[GGA-PBEsol] orthorhombic In₅GaP₅As (Pmm2): E_f = -0.2 eV/atom
[vdW-DF2] cubic TiAgCuSn (F4̄3m): lowest optical phonon frequency at Γ (imaginary shown as negative) = 94.05 cm^-1
[HSE06+D3(BJ)] monoclinic Sn₂TaSe₄Te₂ (C2/m), -0.5% biaxial strain in the (001) plane: calculated Eg = 0.0 eV
[r²SCAN] trigonal HfSiC₂ (P3m1): V/N = 13 Å³ per atom
[PET-MAD-S 1.6 (machine-learned potential)] KNaZrCl6 (I-4): V/N = 27 Å³ per atom
[GGA-PBEsol] In4Sb3P (Cm), -1% uniaxial strain along [001]: E_strain = 0.496 meV atom⁻¹, axial stress under uniaxial loading (tensile positive) = -0.536 GPa
[HSE] Mg4AuTl (I422) (remark: without LO-TO splitting): highest phonon wavenumber at q = 0 (without LO–TO splitting) = 250 cm^-1
[GGA-PBEsol] monoclinic Sr₂In₂O₂Te₃ (C2/m): calculated lowest direct bandgap = 0.751 eV
[GGA-PBEsol] orthorhombic NbPt (Amm2), +1% uniaxial strain along [001], other dimensions held: density of electronic states g(E) within roughly 0.2 eV on either side of the Fermi level = 1.109 states/eV per atom, E_strain = 1.651 meV atom⁻¹, axial stress under uniaxial loading (tensile positive) = 2.986 GPa
[GGA-PBEsol] Hf3FeCo2Pt6 (C2/m) (remark: doubtful: it relaxed to a cell whose proportions differ from the given one's by over 8%): density of electronic states g(E) within roughly 0.4 eV on either side of the Fermi level = 0.606 states/eV per atom, spin polarization near the Fermi level = -67.63 %, arithmetic mean of the Voigt and Reuss shear moduli = 122.2 GPa, Young's modulus (Voigt–Reuss–Hill average) = 312.6 GPa, maximum zone-centre vibrational frequency of the computational cell = 219.7 cm^-1, maximum atom-resolved spin moment = 2.191 Bohr magnetons
[DFT-LDA] Cu3Co4Ge2 (P-3m1): net magnetization = 0.2 μB/atom
[mBEEF] hexagonal YNiAs (P6₃/mmc): density of electronic states g(E) within roughly 0.2 eV on either side of the Fermi level = 0.454 states/eV per atom
[HSE06+D3(BJ)] monoclinic Te₄Sb₃AsI₄ (Cm): E_f = -0.4 eV/atom
[HSE06+D3] trigonal AlSCl (P3m1): calculated Eg = 5.0 eV
[LDA+SOC] trigonal FrKAg₂Te₂ (P3̄m1) (remark: doubtful: the gap is so narrow that the bands may be crossed or inverted): calculated Eg = 0.1 eV
[GGA-PBEsol] pyrite iron disulphide (Pa3̄), at 10 GPa: lowest optical phonon frequency at Γ (imaginary shown as negative) = 233.8 cm^-1, average κL at 300 K = 71.56 W m-1 K-1, κl,avg (300 K, no isotope scattering) = 78.61 W m-1 K-1; vs experimental value: FeS2 (Pa-3) at ambient pressure: thermal conductivity 40 W/(m K) (polycrystal, 300 K)
[EAM (force field)] tetragonal Au₂Cu (P4/nmm) (remark: without LO-TO splitting): highest phonon wavenumber at q = 0 (without LO–TO splitting) = 204 cm^-1
[HSE06+SOC] trigonal samarium oxysulfide (P3̄m1): net magnetization = 2.0 μB/atom
[HSE] monoclinic SrAg₂GeS₂Se₂ (C2): E_f = -0.8 eV/atom
[rVV10] rhombohedral HfSn₂S₃Se₃ (R3), on the lattice of TiSn2S3Se3: calculated lowest direct bandgap = 0.687 eV
[HSE] tetragonal Nb₃W₂V (P4/mmm): calculated Eg = 0.0 eV
[PBEsol+SOC] 1T-platinum ditelluride, +1% uniaxial strain along [11-20], other dimensions held: density of electronic states g(E) within roughly 0.2 eV on either side of the Fermi level = 0.444 states/eV per atom, average band velocity magnitude at EF = 4.948 10⁵ m/s
[SG4] L12 LaSn3 (Pm-3m): calculated Eg = 0.0 eV; vs experimental value: band gap 0 eV (a metal, no gap)
[GGA-PBEsol] In4Al3P4Sb3 (R3m) (remark: doubtful): c-axis phonon thermal conductivity κph at T = 300 K = 5.233 W m-1 K-1